intermetallic BaSr2Ca3 in P4/mmm, tetragonal was studied in optB88-vdW, where its mean atomic volume equals 45.3 A^3/atom.
Within DFT (PBEsol), intermetallic Ti2CuAg3 in P-6m2, hexagonal is found to have an electronic DOS in a window of about ±0.2 eV centered on the Fermi energy of 0.745 states/eV per atom.
Within DFT (PBEsol), Sn5GeSi3C in Cm, monoclinic is found to have an electronic DOS in a window of about ±0.4 eV centered on the Fermi energy of 0.089 states/eV per atom, a highest phonon frequency at q = 0 for the cell used in the calculation of 541.6 cm^-1 and a formation energy referenced to the Imm2 phases of Sn5GeSi4 and Sn5GeC4 of 46.92 meV atom⁻¹.
BaSnS3 in C2/m was studied in DFT (PBEsol) (remark: without LO-TO splitting), where its maximum zone-center phonon frequency (no LO-TO splitting) equals 337 cm^-1.
Within B3PW91, ordered In0.6Al0.4N in I-4m2, tetragonal is found to have a computed Eg (direct) of 1.877 eV. As measured, In0.6Al0.4N (alloy, P63mc) has an optical gap of 2.3 eV (film, 298 K, apparent gap, high residual carrier concentration, optical transmittance).
ordered Ga0.75Al0.25P0.25Sb0.75 in Cm, monoclinic ((010) biaxial strain, ε∥ = +2%, ε⊥ = 0) was studied in DFT (PBEsol), where its min. optical phonon freq. at Γ (imag. as negative) equals 48.79 cm^-1.
Within DFT (PBEsol), Ca4Te3O in Pm-3m is found to have a mean atomic volume of 27.9 A^3/atom.
V2MoCr in F-43m was studied in mBEEF, where its computed Eg equals 0.00 eV.
Ca2TeI2 in R-3m, rhombohedral was studied in RPA@r2SCAN, where its ΔHf equals -1.97 eV per atom.
ordered Sn0.5Ge2.5C in R3m, rhombohedral (under biaxial strain of -1.5% in the (0001) plane) was studied in PET-OMAD-S (machine-learned potential), where its strain energy Es equals 4.326 meV atom⁻¹ and its mean in-plane stress σ∥ (positive = tensile) equals -2.499 GPa.
Within DFT (r2SCAN), LiIO3 in P63 (at 5 GPa) is found to have a computed Eg (direct) of 4.071 eV.
Within hybrid DFT (HSE06), intermetallic Ir2CuAl in Fm-3m, cubic is found to have a mean atomic volume of 13.1 A^3/atom.
Within DFT (PBEsol), Cd3Zn3S2Te4 in Cm is found to have a ΔHf of -0.44 eV per atom.
Within optPBE-vdW, intermetallic AgZn4Al2 in C2/m, monoclinic (remark: doubtful) is found to have an electronic DOS in a window of about ±0.2 eV centered on the Fermi energy of 0.337 states/eV per atom.
Within r2SCAN+D3(BJ)-ATM, intermetallic Nb5Mo3 in P4/mmm, tetragonal is found to have a mean atomic volume of 16.8 A^3/atom.
Within DFT (PBEsol), intermetallic Zr3Ag in Pm-3n, cubic is found to have an electronic DOS in a window of about ±0.2 eV centered on the Fermi energy of 1.307 states/eV per atom.
strontium gold antimonide (SrAu4Sb) in F-43m, cubic was studied in PET-OMat-S (machine-learned potential), where its mean atomic volume equals 22.2 A^3/atom.
Within DFT (PBEsol), PtNiCuAl2 in Cm is found to have a mean atomic volume of 14.3 A^3/atom.
CsCl-type AlFe was studied in DFT (PBEsol), where its electronic DOS in a window of about ±0.2 eV centered on the Fermi energy equals 1.109 states/eV per atom, its ⟨vF⟩ equals 3.155 10⁵ m/s, its spin polarisation near the Fermi level equals -72.11 % and its maximum spin magnetic moment on a single atom equals 0.734 Bohr magnetons. In the lab, AlFe (Pm-3m) shows an ordered moment of 0 μB (for Fe).
zinc indium aluminum sulfide (ZnInAlS4) in I-4, tetragonal was studied in DFT (PBEsol) (remark: without LO-TO splitting), where its maximum zone-center phonon frequency (no LO-TO splitting) equals 437 cm^-1.
ordered InP0.25Sb0.75 in P3m1, trigonal (in the unit cell of In4AsSb3) was studied in DFT (r2SCAN) (remark: without LO-TO splitting), where its maximum zone-center phonon frequency (no LO-TO splitting) equals 289 cm^-1.
Within DFT (r2SCAN), Ba4H4IBr3 in I4mm, tetragonal is found to have a hole conductivity effective mass (directional harmonic mean) of 0.901 m0.
Ti2RuPtGa2 in P-6m2 was studied in hybrid DFT (HSE06), where its computed Eg equals 0.00 eV.
Within DFT (PBEsol), intermetallic MgHfAg4 in Cmmm, orthorhombic (remark: without LO-TO splitting) is found to have a maximum zone-center phonon frequency (no LO-TO splitting) of 237 cm^-1.